Computed values

With WC, we obtain for FePd3 [Pmmm, #47] a mean atomic volume of 14.0 A^3/atom.

Calculations on YSc2N3 [Immm, #71] (+1% uniaxial strain along [100]) with PBEsol yield a mean atomic volume of 12.3 A^3/atom.

With PET-OMAD-S (machine-learned potential), we obtain for ordered Zr0.5Ti0.5O2 [I-4m2, #119] (-0.8% biaxial strain in the (001) plane) a mean atomic volume of 12.7 A^3/atom.

With MACE-MPA-0+D3(BJ) (machine-learned potential), we obtain for ordered In0.5Ga0.5N [P3m1, #156] (P3m1 order with 50% unlike pairs) a mean atomic volume of 13.5 A^3/atom.

Calculations on half-Heusler TiNiSi with WC yield a mean atomic volume of 14.1 A^3/atom. Experiment gives TiNiSi (Pnma) a volume of 13.19 Å³/atom (diffraction).

Calculations on Mg6SeTe5 [P-3m1, #164] with PET-MAD-S 1.6 (machine-learned potential) yield a mean atomic volume of 25.3 A^3/atom.

Calculations on hexagonal La2O3 [P-3m1] with r2SCAN yield a mean atomic volume of 16.4 A^3/atom. As measured, La2O3 (Ia-3) has a volume of 18.62 Å³/atom (diffraction).

Calculations on NiAs-type TiSe [P63/mmc] with r2SCAN yield a mean atomic volume of 17.2 A^3/atom. When TiSe (P63/mmc) is measured, the volume is 17.06 Å³/atom (diffraction).

With PET-MAD-S 1.6 (machine-learned potential), we obtain for NbSi7C8 [P3m1] (+3% biaxial strain in the (0001) plane) a mean atomic volume of 11.4 A^3/atom.

Calculations on omega-Ti (at 6 GPa) with PBE yield a mean atomic volume of 16.2 A^3/atom. Experiment gives Ti (P63/mmc) at ambient pressure a volume of 17.64 Å³/atom (diffraction).

Calculations on CuAu-ordered Ga0.5Al0.5N with AM05 yield a mean atomic volume of 11.0 A^3/atom.

With GFN1-xTB (tight binding), we obtain for ordered Sn0.2Si0.8 [Imma, #74] a mean atomic volume of 23.7 A^3/atom.

With PBEsol, we obtain for MgPd6Au [P4/mmm, #123] (+4.5% biaxial strain in the (110) plane) a mean atomic volume of 15.8 A^3/atom.

With EAM (force field), we obtain for L11 NiCu [R-3m, #166] a mean atomic volume of 11.3 A^3/atom.

With rigid-ion Morse (force field), we obtain for BaTiO3 [Amm2] (+4.5% uniaxial strain along [100]) (remark: doubtful) a mean atomic volume of 13.0 A^3/atom. In experiments on unstrained BaTiO3 (Amm2), the volume is 12.87 Å³/atom (diffraction).

With PBE+D3(BJ), we obtain for rock-salt KCl [Fm-3m] (-1.2% biaxial strain in the (001) plane) a mean atomic volume of 30.3 A^3/atom. In experiments on unstrained KCl (Fm-3m), the volume is 31.08 Å³/atom (298 K, diffraction).

With r2SCAN, we obtain for In4SiO8 [C2/m, #12] (at 1.5 GPa) a mean atomic volume of 12.7 A^3/atom.

With PBE, we obtain for wurtzite ZnTe [P63mc, #186] (+0.8% biaxial strain in the (0001) plane) a mean atomic volume of 29.9 A^3/atom. Measurements on unstrained ZnTe (P63mc) find a volume of 27.59 Å³/atom (diffraction).

With SevenNet-l3i5 (machine-learned potential), we obtain for ordered In0.6Ga0.2Al0.2Sb [Cm, #8] a mean atomic volume of 33.8 A^3/atom.

With PBE, we obtain for BiAl3O6 [R3] a mean atomic volume of 10.3 A^3/atom.

Calculations on MoP [P63/mmc] (+1.5% uniaxial strain along [1-100]) with PET-OMAD-S (machine-learned potential) yield a mean atomic volume of 14.2 A^3/atom. As measured, unstrained MoP (P-6m2) has a volume of 14.35 Å³/atom (diffraction).

Calculations on TiCoCuAl [P4mm, #99] (+0.8% biaxial strain in the (001) plane) with PET-OMat-S (machine-learned potential) yield a mean atomic volume of 13.2 A^3/atom.

Calculations on TaW [Cmmm, #65] (+1.2% biaxial strain in the (001) plane) with PET-OMat-S (machine-learned potential) yield a mean atomic volume of 17.3 A^3/atom.

Calculations on Fe2PtPdNi8 [P2/m] with EAM (force field) yield a mean atomic volume of 11.5 A^3/atom.